compound	symmetry	system	measured	theory	remark	V/N [Å³ per atom]
orthorhombic WSnO4	-	-	volume 13.65 Å³/atom (diffraction)	PBEsol	-	13.6
orthorhombic Cd2GeSe4	Ama2, #40	-	-	PBEsol	doubtful: it relaxed to a cell whose proportions differ from the given one's by over 8%	26.9
Mo2VSe2Te4	P3m1	-	-	r2SCAN+rVV10	-	24.8
Pb3P2Se6	P-3	-2% uniaxial strain along [1-100]	-	SevenNet-l3i5 (machine-learned potential)	-	29.5
monoclinic C6H2F4O2	P21/c, #14	(010) plane strained biaxially by +3%	-	r2SCAN+D3(BJ)	doubtful	10.6
tetragonal Ta8AlP3	P422, #89	-	-	r2SCAN	-	15.8
hexagonal ZnPd2In	P63/mmc, #194	-	-	GAM	-	18.6
monoclinic Mo2WIn3O12	C2/m, #12	-	-	SevenNet-l3i5 (machine-learned potential)	-	12.7
C22F14	P21/c	-2% biaxial strain in the (010) plane	unstrained C22F14 (P21/c): volume 11.07 Å³/atom (173 K, diffraction)	rVV10	-	10.7
triclinic C18H12N4	P-1, #2	-	volume 11.19 Å³/atom (295 K, diffraction)	HSE06+D3	-	10.8
B5AlN4P2	R3	-	-	GFN1-xTB (tight binding)	-	9.2
hexagonal Pd5Pt	P-62m, #189	-	-	HSE06	-	15.0